Simulation summary

Crystal  Space group  Case  expt.  Functional  Remark  Result
Au4LaBa  I-4m2, No. 119  Zn_Au center (site 1 of 2), site fraction 1/20  -  r²SCAN  -  substitution energy 0.3 eV
AlGa3Sc2N6  C2/m, No. 12  (100) surface, film 4.5 angstroms in thickness  -  r²SCAN  -  specific surface energy 2.5 J/m2
Cs2Ge3Te5  C2/m, No. 12  -  -  HISS  -  calculated E_g (direct) 0.524 eV
Ag3Ni2PtO6  C2/m, No. 12  (010) surface, film 4.5 angstroms in thickness  -  HSE06  -  maximum site-projected spin moment 1.600 μB
PtK2H4  P42/mnm, No. 136  -  -  PET-MAD-S 1.6+D3(BJ) (machine-learned potential)  -  volume 17 Å^3/atom
CrMo8W2  C2/m, No. 12  (001) surface, film 13.4 angstroms in thickness  -  r²SCAN  -  work function Φ 3.8 eV
NiCs2Br5  I4mm, No. 107  -  -  HISS  -  net spin moment 0.1 Bohr magnetons per atom
Sc6SiSe3S2  C2/m, No. 12  In_Sc center (site 2 of 2), site fraction 1/18  -  r²SCAN  -  DOS within ~0.4 eV of E_F 0.442 states/eV per atom
ruthenium diselenide  C2/m, No. 12  two-dimensional crystal, layer number N = 1  -  LDA  -  calculated E_g (direct) 0.988 eV
PtU  Cmcm, No. 63  (001) surface, film 4.0 angstroms in thickness  bulk PtU (phase not stated): band gap = 0 eV (a metal, no gap)  BEEF-vdW  -  calculated bandgap 0.0 eV
In2Y4O9  Cm, No. 8  -  -  TM  doubtful: it includes the strain energy of another functional's geometry  heat of formation -3.0 eV/atom
BaVAsO6  P312  (11-20) surface, 5.0 Å film  -  SCAN  -  electron affinity 4.7 eV
IrW  -  (110)-oriented slab, t_film ≈ 8 Å, surface ∥ parent {100}_cubic, outermost Ir → Co  -  HSE12  -  DOS within ~0.2 eV of E_F 0.386 states/eV per atom; spin polarization near E_F -13.68 %; maximum site-projected spin moment 1.919 μB
Pb6S2SeTe3  C2  neutral S vacancy (site 2 of 2), 36-atom cell, from the pure elements  -  HSE06  -  defect formation enthalpy ΔH_f 2.3 eV
AlMoN2  P3m1, No. 156  (11-20) surface, film 9.0 angstroms in thickness  -  PBEsol  -  work function Φ 3.8 eV
Ag5IrSc6  C2/m, No. 12  -  -  r²SCAN  -  DOS within ~0.4 eV of E_F 0.725 states/eV per atom
Tl4CdHgSe4  P2/m  -  -  HSE06  -  volume 33 Å^3/atom
TaMoIr2Co4  Amm2  neutral Ta vacancy, 32-atom cell, from the pure elements  -  r2SCAN+rVV10  doubtful: it includes the strain energy of another functional's geometry  defect formation enthalpy ΔH_f 3.8 eV
Ir3Ge  I4/mcm, No. 140  (101) surface, film 4.4 angstroms in thickness  -  r2SCAN+SOC  doubtful: it includes the strain energy of another functional's geometry  specific surface energy 2.0 J/m2
Pt2MoGe3  Pmc21, No. 26  -  -  r²SCAN  -  DOS within ~0.4 eV of E_F 0.233 states/eV per atom
ZnPtSrBa  R3m, No. 160  (11-20) surface, film 4.4 angstroms in thickness  -  rMS-RPBEl  doubtful: it includes the strain energy of another functional's geometry  specific surface energy 0.4 J/m2
CoRuHfSc  F-43m, No. 216  Ni_Co center, site fraction 1/8  -  SevenNet-l3i5 (machine-learned potential)  -  substitution energy -0.2 eV
Ga2STe2  Imm2, No. 44  (100) surface, film 8.2 angstroms in thickness  -  HSE06  -  electron affinity 3.7 eV
VSe2  -  I substituting for Se in a sheet, 1 in 24  -  PBEsol  -  a-axis lattice constant 3.281 angstrom; out-of-plane distance between the outermost atoms 3.531 angstrom; ⟨d⟩ from the doped site to its 3 NNs 2.708 angstrom; change in the in-plane area per atom 0.513 %
MgBa2P2  Cmc21, No. 36  -  -  PBEsol  without LO-TO splitting  maximum zone-center phonon frequency (no LO-TO splitting) 290 cm⁻¹
inverse spinel Mg2TiO4  Imma  neutral Mg vacancy (4-fold site), 28-atom cell  -  PBEsol  -  average displacement of first-nearest-neighbor atoms away from the defect site 0.139 angstrom; largest displacement magnitude among host-lattice atoms 0.193 angstrom
CdBa2B2O6  C2/m, No. 12  (100) surface, film 12.7 angstroms in thickness  -  mBEEF  -  ionization potential 4.4 eV
Ni2YbP2  I4/mmm, No. 139  (100) surface, film 11.5 angstroms in thickness  -  r²SCAN  doubtful  DOS within ~0.2 eV of E_F 1.051 states/eV per atom
CrP4  C2/c  -  a = 5.192, b = 10.761, c = 5.77 Å (powder X-ray diffraction, on the paper's own axes)  r²SCAN  -  a-axis lattice constant 5.180 angstrom; unit-cell parameter b 10.71 angstrom; cell length c 5.726 angstrom; mass density 3.926 g/cm3; mean NN distance 2.218 angstrom; conventional unit cell angle β 110.5 °
Cu3NiPt  Imm2, No. 44  (010) surface, film 5.3 angstroms in thickness  -  r²SCAN  -  specific surface energy 1.9 J/m2
AlNiS2  I-42d, No. 122  (110) surface, film 7.3 angstroms in thickness  -  PBEsol  -  specific surface energy 0.6 J/m2
Sc3C2Sb  P63/mmc, No. 194  neutral V_Sc center (6-fold site), 36-site supercell, all Δμ = 0 relative to the elemental phases  -  LDA  doubtful: it includes the strain energy of another functional's geometry  defect formation enthalpy ΔH_f 8.6 eV